compound, symmetry, measured, theory, remark, longitudinal speed of sound in a polycrystal [km/s], transverse speed of sound in a polycrystal [km/s], elastic Debye temperature [K]
AlGaLi₂Te₄, #82, -, DFT-PBEsol, -, 3.247, 1.679, 181.2
AgPt₃Ta, #8, -, DFT-PBEsol, -, 4.457, 2.241, 299.6
Al₄InNi₈SnY₂, #12, -, DFT-PBEsol, -, 4.884, 2.586, 347.2
AsGa₆PSb₄, #5, -, DFT-PBEsol, -, 4.406, 2.554, 285.1
antifluorite GeMg₂, #225, Debye temperature = 492 K (from elastic constants measured by sound velocities at 80-300 K), DFT (r2SCAN), -, 6.277, 3.997, 471.3
CrRh₅V₂, #38, -, DFT (r2SCAN), not the ground state, 6.203, 3.329, 465.5
La₂Mg₄PdPt, #38, -, DFT-PBEsol, -, 4.051, 2.170, 254.0
Pd5PtGe3, Amm2, -, DFT-PBEsol, -, 4.599, 2.002, 274.0
GeNiTi half-Heusler, -, -, MACE-MPA-0 (machine-learned potential), -, 5.891, 3.180, 427.1
AsGaIn₃PSb₂, #38, -, PET-MAD-S 1.6+D3(BJ) (machine-learned potential), -, 3.974, 2.138, 231.5
Co₂Cr₂Nb₃V, #107, -, DFT-PBEsol, -, 5.959, 2.572, 363.5
Ag₃Cu₄Hf₄Pd, #107, -, DFT (r2SCAN), -, 4.126, 1.880, 248.0
In2AlGaSe6, P1, -, DFT-PBEsol, -, 3.174, 1.797, 199.5
Al₂Ga₃P₂Sb₃, #8, -, DFT-PBEsol, -, 4.956, 2.823, 319.5
AgCl₆Fr₂Sc, #225, -, PET-MAD-S 1.6 (machine-learned potential), -, 3.208, 1.808, 194.8
C₂NOZr₄, #65, -, hybrid DFT (HSE06), -, 8.163, 4.912, 699.2
Au₃In₂NiPd₃, #8, -, DFT-PBEsol, -, 3.908, 1.577, 211.1
AlGaTe₅, #82, -, PBEsol+D3(BJ), -, 3.352, 2.014, 218.0
HfMgPdPt, #216, -, PET-OMat-S (machine-learned potential), -, 3.988, 1.780, 231.4
Hf₅O₂Zn₂Zr, #38, -, DFT-PBEsol, -, 4.751, 2.653, 349.2
CuGaY₂, #225, -, SevenNet-0 (machine-learned potential), -, 3.976, 1.875, 223.6
SnO2, Fd-3m, "SnO2 (P42/mnm): Debye temperature = 570 K; SnO2 (cassiterite, P42/mnm): longitudinal speed of sound = 6.95 km/s (mean value for mineral), transverse speed of sound = 3.4 km/s (mean value for mineral)", DFT (r2SCAN), -, 5.597, 3.253, 436.7
PtPu₂, #62, -, DFT-PBEsol, -, 2.428, 0.878, 104.3
B₄MnNbTa, #44, -, DFT-PBEsol, -, 7.735, 4.664, 725.2
AlAs₄GaMgSn, #82, -, DFT-PBEsol, -, 4.716, 2.543, 288.6
AsH₂Li₄PSr₂, #38, -, DFT-PBEsol, -, 5.150, 3.179, 411.9
Al₃AsGa₃P₅, #1, -, PET-OMAD-S (machine-learned potential), -, 6.209, 3.495, 421.7
BaMg₃O₆Sr₂, #5, -, HSEsol, -, 5.889, 3.109, 415.8
MnCr2TaO8, Cmmm, -, DFT-PBEsol, not the ground state, 7.533, 3.997, 617.6
AlCuPdPt, #69, -, DFT-PBEsol, -, 4.976, 2.467, 346.2
Ca₆OSn₂, #225, -, DFT-PBEsol, -, 5.134, 3.253, 361.1
CoNi₅, #65, -, DFT-PBEsol, -, 6.407, 3.500, 532.5